TPSS predicts that B2 PtHf in Pm-3m has a density of states within about 0.4 eV of the Fermi level of 0.841 states/eV per atom.
r²SCAN+rVV10 predicts that Pt2Ni2SiGe3 in Pm (+3% biaxial strain in the (001) plane) has a density of states within about 0.2 eV of the Fermi level of 0.284 states/eV per atom.
GGA-PBE gives Zn2NiMnTe4 in Pmm2 (-1% (001) biaxial strain) (remark: doubtful) a lattice constant a of 4.274 Å, a lattice constant b of 8.500 Å, a lattice constant c of 6.194 Å, a density of 5.570 g/cm³, a mean distance to the nearest neighbour of 2.596 Å and a shortest distance from Zn to its first shell of neighbours of 2.657 Å.
GGA-PBEsol predicts that ThSi in P6_3/mmc (-3% [0001] uniaxial strain) has a mean transverse strain of 0.481 %.
r2SCAN meta-GGA gives ordered Zr0.5Hf0.5C in Pmmn a calculated band gap of 0.0 eV.
PBE0@PBE gives Ruddlesden-Popper SnBa2O4 a calculated band gap of 4.8 eV.
r²SCAN+rVV10 predicts that TiMgS3 in Cm (remark: doubtful: the gap is so narrow that the bands may be inverted) has a hole mass (harmonic mean over directions) of 1.068 m_e.
HSE06@PBE predicts that Al2GaN3 in P-3m1 has a calculated smallest direct gap of 5.439 eV. As measured, Al2GaN3 (alloy, P63mc) has a band gap of 4.87 eV (film, optical transmittance and reflectance).
r2SCAN meta-GGA predicts that InCdCuO3 in P3m1 has a density of states within about 0.2 eV of the Fermi level of 0.365 states/eV per atom.
GGA-PBE predicts that In4BSb5 in Cm has a calculated band gap of 0.0 eV.
DFT-LDA gives NbSSe in P-6m2 (-3% uniaxial strain along [0001]) (remark: doubtful) a density of states within about 0.4 eV of the Fermi level of 0.701 states/eV per atom.
PBE0@PBE gives Be2KBO3F2 in R32 (R32 phase prior to relaxation) a calculated smallest direct gap of 8.837 eV. When Be2KBO3F2 (R32) is measured, the optical gap is 9.7 eV (7 K, lowest).